Calculations on the scandium titanium tin nitride Sc3TiSn2N2 (P3m1, No. 156) (-0.8% biaxial strain in the (0001) plane) with SevenNet-l3i5 (machine-learned potential) yield a volume of 16 Å³/atom.
With AK13, we obtain for Mg2Ge2PSb3 (C2) a calculated bandgap of 1.3 eV.
With PET-MAD-S 1.6 (machine-learned potential), we obtain for the cadmium copper zinc oxide CdCuZn2O4 (P2/m, No. 10) (at 12 GPa) a volume of 10 Å³/atom.
With GGA-PBEsol, we obtain for the tungsten gallium phosphide WGaP (C2, No. 5) (+1.5% biaxial strain in the (001) plane) (remark: doubtful: it relaxed to a cell whose proportions differ from the given one's by over 8%) a D(E) averaged from about 0.2 eV below to about 0.2 eV above EF of 0.281 states/eV per atom, an elastic strain energy of 4.944 meV per atom and an average in-plane stress (tensile positive) of 3.847 GPa.
With r²SCAN, we obtain for the hafnium cobalt phosphide Hf4CoP (P4/mcc, No. 124) (-2.25% uniaxial strain along [001]) a D(E) averaged from about 0.4 eV below to about 0.4 eV above EF of 0.874 states/eV per atom and a tension-positive uniaxial stress of -4.471 GPa.
With MS0, we obtain for RbAuF4 (P4/mmm) (at 5 GPa) a volume of 18 Å³/atom. Experimentally, RbAuF4 (I4/mcm) at ambient pressure has a volume of 18.86 Å³/atom (diffraction).
Calculations on HKNaP (P3m1, No. 156) with GGA-PBEsol yield a min. optical phonon freq. at Γ (imag. as negative) of 79.78 cm^-1.
Calculations on Al4SiS4 (Cc) with r²SCAN yield a calculated bandgap of 0.0 eV.
Calculations on intermetallic Ba2LiAg3Al4 (P-4m2, No. 115) (on the lattice of Ba2LiAg3Sn4) with r²SCAN yield a reflectivity at 589 nm of 63.43 %, a real refractive index (589 nm) of 1.642, a k at 589 nm of 3.314, a real refractive index (193 nm) of 0.677 and a k at 193 nm of 1.501.
Calculations on CsBrF6 (cesium hexafluorobromate) (R-3m, No. 166) (+3% uniaxial strain along [0001]) with GLLB-SC (remark: doubtful) yield an electron band mass of 5.52 m_0.
With HISS, we obtain for Sn2Si4C5Ge (Pmm2) (at 10 GPa) a D(E) averaged from about 0.4 eV below to about 0.4 eV above EF of 0.034 states/eV per atom.
With GGA-PBEsol, we obtain for B7N4P3 (I-4m2, No. 119) a volume of 8 Å³/atom.
With MACE-MPA-0 (machine-learned potential), we obtain for intermetallic RhNi3Pd2 (P4/mmm, No. 123) a volume of 13 Å³/atom.
Calculations on the yttrium titanium nitride Y5Ti3N8 (R-3m, No. 166) (on the lattice of Y5Zr3N8) with HSE yield a D(E) averaged from about 0.4 eV below to about 0.4 eV above EF of 0.248 states/eV per atom.
Calculations on AuSnSb (F-43m) with optPBE-vdW yield a volume of 27 Å³/atom.
Calculations on the silver manganese tungsten oxide Ag2MnWO6 (R3, No. 146) with GGA-PBEsol yield a ΔEf of -1.4 eV per atom.
Calculations on BeS2Se2Zn3 (R3m, No. 160) with PET-MAD-S 1.6+D3(BJ) (machine-learned potential) yield an elastic stiffness constant C44 of 32.43 GPa, a Poisson's ratio (Voigt–Reuss–Hill average) of 0.286, an isotropic aggregate VP of 5.177 km s⁻¹, a speed of sound (shear waves, polycrystal) of 2.836 km s⁻¹ and a Debye temperature from elastic wave velocities of 350.2 K.
Calculations on EuI3O9 (P2_1/c, No. 14) with GGA-PBEsol yield a bulk modulus B0 of 44 GPa.
With GGA-PBEsol, we obtain for the sodium lithium actinium phosphide NaLi2AcP2 (P-3m1, No. 164) (+1.6% uniaxial strain along [0001], other dimensions held) an optical absorption threshold at 10 per micron of 1.414 eV, a reflectivity at 589 nm of 37.81 %, a real refractive index (589 nm) of 3.637, a k at 589 nm of 1.374, a real refractive index (193 nm) of 1.046 and a k at 193 nm of 2.260.
With SevenNet-0 (machine-learned potential), we obtain for intermetallic Mg6SnAl (P4/mmm, No. 123) (+1% biaxial strain in the (100) plane) a volume of 22 Å³/atom.
With AM05, we obtain for Nb5Mo4Co (P4/mmm) a D(E) averaged from about 0.2 eV below to about 0.2 eV above EF of 0.775 states/eV per atom.
Calculations on ordered In0.6Al0.4P0.2Sb0.8 (C2, No. 5) (+3% biaxial strain in the (001) plane) with PET-OMAD-S (machine-learned potential) yield an elastic strain energy of 12.88 meV per atom and an average in-plane stress (tensile positive) of 2.217 GPa.
Calculations on Cd6MgZnS6Se2 (Fmm2) (+1.2% biaxial strain in the (010) plane) with r²SCAN yield a reciprocal of the direction-averaged inverse hole effective mass of 0.404 m_0, an elastic strain energy of 1.804 meV per atom and an average in-plane stress (tensile positive) of 1.103 GPa.
With r²SCAN, we obtain for the hafnium iridium palladium silicide Hf2IrPdSi2 (Pmc2_1, No. 26) a volume of 16 Å³/atom.